Benchmark for HgZn(AsO4)(OH) (Pnma)

Volume. Experiment gives 11.56 Å³/atom (295 K, diffraction). Calculations give 11.41 Å³/atom with r2SCAN+rVV10 and 11.65 Å³/atom with r2SCAN.